First-principles data

| Formula | Symmetry | Theory | Cell volume per atom [Å³/atom] | lab value |
|---|---|---|---|---|
| orthorhombic Fe2Ga3N5 | Cmc21, No. 36 | r²SCAN | 11 | - |
| Na6CaBi2Mg2HgO12 | P2 | r²SCAN | 13 | - |
| tetragonal ZnAlON | P41212, No. 92 | r2SCANh | 9 | - |
| orthorhombic LiMgGa10O16 | C2221, No. 20 | GGA-PBEsol | 10 | - |
| tetragonal Cs2Mg3W4O16 | I-42d, No. 122 | r2SCAN+U | 19 | - |
| tetragonal Na2CuSbSe4 | I-42m, No. 121 | HSE | 29 | - |
| tetragonal Mo4TcSiB2 | I4/mcm, No. 140 | r²SCAN | 12 | - |
| tetragonal DyPaNi2B8 | I4/mmm, No. 139 | r²SCAN | 10 | - |
| monoclinic Cs6MnFeO6 | P21, No. 4 | r2SCAN+U | 24 | - |
| hexagonal Sr3C6F5 | P-6m2, No. 187 | r²SCAN | 12 | - |
| trigonal NiRu2Te6 | P-3, No. 147 | r²SCAN | 22 | - |
| trigonal LiNb3SbBr3Cl4 | P3m1, No. 156 | r2SCAN+rVV10 | 24 | - |
| orthorhombic WSb2O6 | Fmm2, No. 42 | r²SCAN | 14 | WSb2O6 (P-1): volume = 14.04 Å³/atom (295 K, diffraction) |
| cubic Ru2AlGe | Fm-3m, No. 225 | r²SCAN | 13 | - |
| monoclinic CaNiF5 | C2/c, No. 15 | r2SCAN+U | 14 | - |
| tetragonal V7SbO20 | P4/n, No. 85 | r2SCAN+rVV10 | 12 | - |
| hexagonal Zr4AlC3 | P63/mmc, No. 194 | r2SCAN+rVV10 | 15 | - |
| orthorhombic V2BC | Cmcm, No. 63 | r²SCAN | 9 | - |
| cubic Ti4V4Fe15Si9 | F-43m, No. 216 | r²SCAN | 11 | - |
| orthorhombic NaLi2As | Pnma, No. 62 | r²SCAN | 20 | - |
| tetragonal Os2Ir3Ga2Al7 | P-4n2, No. 118 | r²SCAN | 15 | - |
| monoclinic WOF6 | Cm, No. 8 | r2SCAN+U+rVV10 | 14 | - |
| monoclinic Cu2Nb4O11 | Cc, No. 9 | r2SCAN+U | 12 | - |
| KFe2P2 | I4/mmm | r²SCAN | 20 | - |